| Formula | Space group | System | Functional | Remark | Result | experimental value |
|---|---|---|---|---|---|---|
| VGeSi | Fdd2 | -0.75% axial strain in the [100] direction | PET-OMat-S (machine-learned potential) | - | strain energy E$_s$ 0.603 meV atom⁻¹; applied uniaxial stress (σ > 0 for tension) -1.883 GPa | - |
| Fe$_2$SeTe | P$\bar{3}$m1 | - | GGA-PBEsol | doubtful | near-Fermi-level density of states (DOS, window half-width ≈ 0.2 eV) 1.081 states/eV per atom | - |
| W$_4$S$_5$Se$_3$ | Pm | (001) plane strained biaxially by -0.5% | GFN1-xTB (tight binding) | doubtful | effective mass of electrons 0.64 mₑ | - |
| rock-salt CsCl | Fm-3m | +1% uniaxial strain along [111], other dimensions held | GGA-PBEsol | - | static k value 6 | unstrained CsCl (Pm-3m): static permittivity 6.95 |
| C | Fd-3m | +0.75% biaxial strain in the (111) plane | GGA-PBEsol | - | theoretical energy gap 4.0 eV | unstrained C (diamond, Fd-3m): band gap 5.4 eV (298 K) |
| LuInTa$_2$O$_8$ | P2 | (001) plane strained biaxially by -1.5% | GGA-PBEsol | - | V/N 12 Å³/atom | - |
| B2 PdZn | Pm$\bar{3}$m | - | DFT-LDA | - | V/N 13 Å³/atom | PdZn (P4/mmm): volume 14.06 Å³/atom (diffraction) |
| CsSnBrI$_2$ perovskite | P4/mmm | - | GGA-PBEsol | - | elastic stiffness constant C$_{44}$ 5.02 GPa; Poisson's ratio ν$_H$ in the Hill approximation 0.302; longitudinal sound velocity v$_l$ (polycrystalline) 2.652 km/s; aggregate shear-wave velocity V$_S$ 1.413 km/s; Debye temperature derived from elastic moduli 133.4 K | - |